According to rVV10, B2 YbZn has a Fermi velocity averaged over the Fermi surface of 1.943 10⁵ m/s. At the GGA-PBEsol level, Au2 Ba1 (No. 191) (remark: doubtful) shows a Fermi velocity averaged over the Fermi surface of 7.015 10⁵ m/s. At the GGA-PBEsol level, Pt1 Ru1 W2 (No. 123) shows a Fermi velocity averaged over the Fermi surface of 6.299 10⁵ m/s, a G_Hill of 183.0 GPa, a Young's modulus E in the Hill approximation of 464.5 GPa, an elastic constant C11 of 478.0 GPa, an elastic constant C12 of 300.6 GPa and an elastic constant C13 of 227.2 GPa. At the TM level, LaBi (P4/mmm) (at 4.5 GPa) (remark: doubtful) shows a Fermi velocity averaged over the Fermi surface of 3.757 10⁵ m/s. According to optB86b-vdW, Cu3Li (Pm-3m) (remark: doubtful) has a Fermi velocity averaged over the Fermi surface of 7.877 10⁵ m/s. At the r2SCAN meta-GGA level, Ag2 Pd1 Sn1 (No. 156) (remark: doubtful) shows a Fermi velocity averaged over the Fermi surface of 8.300 10⁵ m/s. At the GGA-PBEsol level, B2 TiAu (No. 221) shows a Fermi velocity averaged over the Fermi surface of 2.729 10⁵ m/s, a spin polarization near E_F of 27.41 % and a largest local spin magnetic moment μ_spin of 0.609 μ_B. When TiAu (orthorhombic Pmma) is measured, the ordered moment is 0.15 μB (for Ti, neutron diffraction). At the LDA+SOC level, Pd2 Pt1 Yb1 (No. 123) shows a Fermi velocity averaged over the Fermi surface of 0.656 10⁵ m/s. At the WC level, B11 TiAg (remark: doubtful) shows a Fermi velocity averaged over the Fermi surface of 2.447 10⁵ m/s. According to DFT-LDA, La2 Si1 Zn1 (No. 123) has a Fermi velocity averaged over the Fermi surface of 3.261 10⁵ m/s. According to HSE06 hybrid DFT, C1 Ga1 Hf2 (No. 160) (under 6 GPa) has a Fermi velocity averaged over the Fermi surface of 7.565 10⁵ m/s. At the PBEsol+SOC level, Pb1 Th1 (No. 221) (remark: doubtful) shows a Fermi velocity averaged over the Fermi surface of 2.599 10⁵ m/s. According to GGA-PBEsol, γ-ZrH (+1.6% (001) biaxial strain) (remark: doubtful) has a Fermi velocity averaged over the Fermi surface of 3.238 10⁵ m/s. According to AM05, Mo1 Pt3 (No. 221) (+1.5% biaxial strain in (001), no Poisson relaxation) (remark: doubtful) has a Fermi velocity averaged over the Fermi surface of 2.925 10⁵ m/s. At the GGA-PBEsol level, LuCo (Cmcm) shows a Fermi velocity averaged over the Fermi surface of 1.798 10⁵ m/s. At the BLYP level, C1 Ge1 Si2 (No. 12) shows a Fermi velocity averaged over the Fermi surface of 6.646 10⁵ m/s. According to GGA-PBEsol, B2 TiIr (remark: doubtful) has a Fermi velocity averaged over the Fermi surface of 2.955 10⁵ m/s. At the optB88-vdW level, Cu1 V2 (No. 69) (+2.4% (001) biaxial strain) shows a Fermi velocity averaged over the Fermi surface of 3.231 10⁵ m/s. At the WC level, InAlPSb (Pmmm) (on the lattice of InGaPSb) (remark: doubtful) shows a Fermi velocity averaged over the Fermi surface of 8.580 10⁵ m/s. According to rSCAN, Cd1 Se1 (No. 225) (+1.8% [110]/[001] shear strain) has a Fermi velocity averaged over the Fermi surface of 3.189 10⁵ m/s, a strain energy per atom of 0.731 meV atom⁻¹ and a shearing stress (τ) of 0.562 GPa. At the DFT-LDA level, AgInSe2 (P3m1) shows a Fermi velocity averaged over the Fermi surface of 2.851 10⁵ m/s. According to DFT-LDA, C1 W1 (No. 194) (remark: doubtful) has a Fermi velocity averaged over the Fermi surface of 3.660 10⁵ m/s. At the OFR2 level, Cu1 In2 Sb1 (No. 38) shows a Fermi velocity averaged over the Fermi surface of 6.921 10⁵ m/s. According to GGA-PBEsol, In1 Pd1 (No. 63) (remark: doubtful) has a Fermi velocity averaged over the Fermi surface of 9.127 10⁵ m/s. At the SG4 level, Co1 Ge1 Sr2 (No. 160) (+1% [0001] uniaxial strain) (remark: doubtful) shows a Fermi velocity averaged over the Fermi surface of 2.633 10⁵ m/s. According to DFT-LDA, Nb2C (P-3m1) (remark: doubtful) has a Fermi velocity averaged over the Fermi surface of 2.792 10⁵ m/s. According to revTPSS, Te3 Ti1 (No. 123) (remark: doubtful) has a Fermi velocity averaged over the Fermi surface of 6.015 10⁵ m/s. According to WC, Hf2InN (R-3m) (remark: doubtful) has a Fermi velocity averaged over the Fermi surface of 4.469 10⁵ m/s. At the r2SCAN meta-GGA level, NiAs-type ScTe (P63/mmc) (+1.5% shear strain between [1-100] and [11-20]) (remark: doubtful) shows a Fermi velocity averaged over the Fermi surface of 2.984 10⁵ m/s. According to DFT-LDA, C1 Hf1 Si1 W1 (No. 160) (under 5 GPa) has a Fermi velocity averaged over the Fermi surface of 3.605 10⁵ m/s. According to PBEsol+SOC, Po1 Zr1 (No. 194) (ε = +1.5% along [1-100], all other strain components zero) (remark: doubtful) has a Fermi velocity averaged over the Fermi surface of 3.365 10⁵ m/s. According to SOGGA, Al (No. 191) (remark: doubtful) has a Fermi velocity averaged over the Fermi surface of 13.89 10⁵ m/s.